[DFT-r2SCAN] Zn4SSe2Te (P3m1), +1.6% biaxial strain in the (0001) plane: effective mass of electrons = 0.15 m_e
[r2SCAN+rVV10] MgCdGeSiO6 (R3): effective mass of electrons = 0.32 m_e
[GLLB-SC] trigonal ScIn2GaN4 (P3m1): effective mass of electrons = 0.18 m_e
[DFT-PBE] tetragonal WO3 (P4/nmm), -2% biaxial strain parallel to (001) (remark: doubtful): effective mass of electrons = 0.26 m_e; vs experiment: unstrained WO3 (P21/c): electron mass 0.9 m_e (298 K, approximate value)
[DFT-r2SCAN] tetragonal Y3Si6N11 (P4bm), -1.5% biaxial strain parallel to (001) (remark: doubtful): effective mass of electrons = 1.11 m_e
[DFT-PBEsol] tetragonal CdZnTe2 (P-4m2), -1.2% biaxial strain parallel to (110): effective mass of electrons = 0.07 m_e
[DFT-r2SCAN] GaSc5N6 (P-6m2), -1.5% uniaxial strain along [0001]: effective mass of electrons = 0.55 m_e
[PBEsol+U] tetragonal CaBaTi2O6 (P4/mmm): effective mass of electrons = 0.60 m_e
[SCAN] Hf2ZrS6, isolated sheet (remark: doubtful): effective mass of electrons = 0.46 m_e
[LAK] rhombohedral Pb5SeTe4 (R-3m), uniaxial [11-20] strain of -1.5%: effective mass of electrons = 0.16 m_e
[optB88-vdW] Sn2TiS3Se3 (P3m1) (remark: doubtful): effective mass of electrons = 0.78 m_e
[DFT-PBEsol] monoclinic Al2Ga2P2AsSb (Cm), -1.5% biaxial strain parallel to (100): effective mass of electrons = 0.28 m_e
[r2SCAN+rVV10] beta-ZrNI, -1% biaxial strain parallel to (0001): effective mass of electrons = 0.83 m_e
[DFT (LDA)] Ga3Al3PAs5 (P3m1): effective mass of electrons = 0.08 m_e
[DFT-r2SCAN] rock-salt CaS (Fm-3m), -1.5% biaxial strain parallel to (001) (remark: doubtful): effective mass of electrons = 0.42 m_e
[DFT-PBEsol] Na4GeO4 (P-1): effective mass of electrons = 0.40 m_e
[DFT-PBE] rhombohedral MgZnSe2 (R3m): effective mass of electrons = 0.13 m_e
[r2SCAN+D3(BJ)] beta-BiI, +2.4% biaxial strain parallel to (100): effective mass of electrons = 0.19 m_e; vs experiment: BiI (C2/m): electron mass 0.15 m_e (2.6e+18 carriers per cm³, in the basal plane, Shubnikov-de Haas cyclotron mass)
[r2SCAN+rVV10] monoclinic Sb3B4N7 (Cm), at p = 2 GPa (remark: doubtful: the gap is so narrow that the bands may be inverted): effective mass of electrons = 0.25 m_e
[DFT-PBEsol] cubic Cs2YAgCl6 (Fm-3m), +1% biaxial strain parallel to (001): effective mass of electrons = 0.37 m_e
[DFT-PBEsol] orthorhombic GeSiO4 (Pmn2_1), +3% [001]/[100] shear strain: effective mass of electrons = 0.37 m_e
[DFT (LDA)] defect chalcopyrite HgAl2Te4, at p = 2 GPa: effective mass of electrons = 0.24 m_e
[DFT-r2SCAN] orthorhombic TiSiO4 (Imm2), at p = 7.5 GPa: effective mass of electrons = 2.88 m_e
[DFT-PBE] cubic perovskite PbTiO3 (remark: doubtful): effective mass of electrons = 0.70 m_e